DFT results

crystal & space group & theory & result & lab value \\
\hline
hexagonal NbB$_{2}$ & - & PBEsol+DMFT & theoretical energy band gap 0.0 eV & band gap 0 eV (a metal, no gap) \\
Ti2AlO & P63/mmc & WC & ΔE$_{f}$ -1.7 eV atom⁻¹ & - \\
HfSe$_{2}$ & R$\bar{3}$m, rhombohedral & HSE06+D3(BJ) & theoretical energy band gap 1.0 eV & HfSe2 (P-3m1): band gap 1.1 eV \\
Sr$_{2}$Os$_{4}$GeP$_{3}$ & Amm2, orthorhombic & r²SCAN+rVV10 & electronic density of states near the Fermi level (within about 0.2 eV) 0.378 states/eV per atom & - \\